Simulation summary

Formula & Space group & System & Method & Remark & Result & observed \\
\hline
InCaGeH & P3m1, #156 & - & TASK & - & conduction-band effective mass 0.29 m_e & - \\
Al$_2$CuAg$_3$ & P3m1, #156 & - & EAM (force field) & - & V/N 16.3 Å^3/atom & - \\
VNb$_3$O$_{10}$ & Pm, #6 & - & r2SCAN+D3(BJ) & - & V/N 12.2 Å^3/atom & - \\
AlZnIr$_2$ & P4/mmm, #123 & - & rev-vdW-DF2 & - & formation enthalpy -0.53 eV/atom & - \\
stannite-type CdCu$_2$GeTe$_4$ & - & +1.6% uniaxial strain parallel to [001] & r2SCAN & - & V/N 28.8 Å^3/atom & - \\
GaIr$_2$Mn & P4/mmm, #123 & - & PBEsol & - & formation enthalpy -0.29 eV/atom & - \\
BaSiN$_2$ & I$\bar{4}$2d, #122 & - & r2SCAN & - & calculated band gap 2.57 eV & BaSiN2 (Cmce): band gap = 4.1 eV (powder, diffuse reflectance) \\
AlZn$_2$AgTe$_4$ & I$\bar{4}$2m, #121 & - & HISS & - & calculated direct gap E$_g$,dir 2.422 eV; orientationally averaged effective hole mass (harmonic average) 0.355 m_e; Voigt–Reuss–Hill shear modulus 22.79 GPa; E$_{VRH}$ 59.39 GPa; single-crystal elastic constant C11 70.17 GPa; single-crystal elastic constant C12 39.50 GPa & - \\
Cd3Zn2Se2Te3 & R3m & +1.5% biaxial strain in the (0001) plane & PBEsol & - & V/N 29.7 Å^3/atom & - \\
AlGa$_3$N$_3$As & Pm, #6 & biaxial ε$_∥$ = -2.4%, (001) plane & r2SCAN & - & lowest ω$_{opt}$(Γ) (< 0 if imaginary) 63.98 cm^-1 & - \\
Lu$_2$SiSe & R$\bar{3}$m, #166 & - & PBEsol & without LO-TO splitting & highest Γ-point phonon frequency 321 cm^-1 & - \\
In$_3$Ni$_3$Rh$_3$ScY$_2$ & Imm2, #44 & biaxial ε$_∥$ = +0.5%, (010) plane & r2SCAN+rVV10 & - & D(E) averaged from about 0.4 eV below to about 0.4 eV above E$_F$ 0.633 states/eV per atom; strain-induced change in total energy 0.552 meV per atom; mean in-plane normal stress in the tension-positive convention 1.009 GPa & - \\
AgRbH$_2$Br$_4$ & I222, #23 & - & PBEsol & - & V/N 27.1 Å^3/atom & - \\
Sc2HfIr2 & P-3m1 & - & SCAN & - & formation enthalpy -1.04 eV/atom & - \\
Zn$_3$NiSc$_2$ & R$\bar{3}$m, #166 & - & LDA & - & calculated band gap 0.00 eV & - \\
rock-salt MgSe & Fm$\bar{3}$m, #225 & - & r2SCAN+D3(BJ) & - & static relative permittivity 15.7 & - \\